Ni4Cu3Zn (I4/mmm) | DFT-LDA (remark: doubtful: it includes the strain energy of another functional's geometry) | E_form -0.02 eV per atom
orthorhombic CsMg₃CdP₃ (Pmm2, orthorhombic), lattice fixed to that of CsMg₃CdAs₃ | DFT (PBEsol) (remark: doubtful) | electron effective mass m* 0.23 m0
orthorhombic Ti₆TeS (Amm2, orthorhombic), Amm2 configuration, 0% heteroatomic pairs | HISS+SOC | electronic DOS in a window of about ±0.4 eV centered on the Fermi energy 0.461 states/eV per atom
hexagonal NaNbTe₂ (P6̄m2, hexagonal) | hybrid DFT (HSE06) | density 6.114 g/cc | average nearest-neighbor distance 2.897 Å | unit-cell edge length a 3.766 Å | c-axis length 8.205 Å | average nearest-neighbor distance at the 3-coordinate Te site 2.796 Å
A15 Nb₃Si (Pm3̄n, cubic), [001] axis strained uniaxially by +0.8% | PET-OMat-S (machine-learned potential) | V/N 16.9 Å3/atom; vs measured: unstrained Nb3Si (Pm-3m): volume = 18.79 Å³/atom (diffraction)
cubic CsMnCl₃ (Pm3̄m, cubic) | DFT (PBEsol) | net spin moment 0.00 μB/atom
CdHg3MgSe5 (Imm2), at 1.5 GPa | B3LYP | optical reflectivity at a wavelength of 589 nm 24.08 % | refractive index at 589 nm 2.826 | refractive index at 193 nm 2.391 | extinction coefficient at 193 nm 1.472
hexagonal HgF (P6₃mc, hexagonal) | HSE06+D3(BJ) | calculated bandgap energy 0.00 eV
tetragonal Sn₅Ge₃O₈ (P4mm, tetragonal), P4mm configuration, 33% heteroatomic pairs | rev-vdW-DF2 | E_form -1.35 eV per atom
hexagonal YC (P6̄m2, hexagonal) | DFT (r2SCAN) | density 5.022 g/cc | average nearest-neighbor distance 2.555 Å | unit-cell edge length a 3.601 Å | c-axis length 2.971 Å | smallest separation between any yttrium atom and another atom 2.555 Å
KTlBa2Br6 (R3) | DFT (r2SCAN) | E_form -2.18 eV per atom
TlSe-type InGaTe₂, [100] axis strained uniaxially by +1% | DFT (r2SCAN) | V/N 31.1 Å3/atom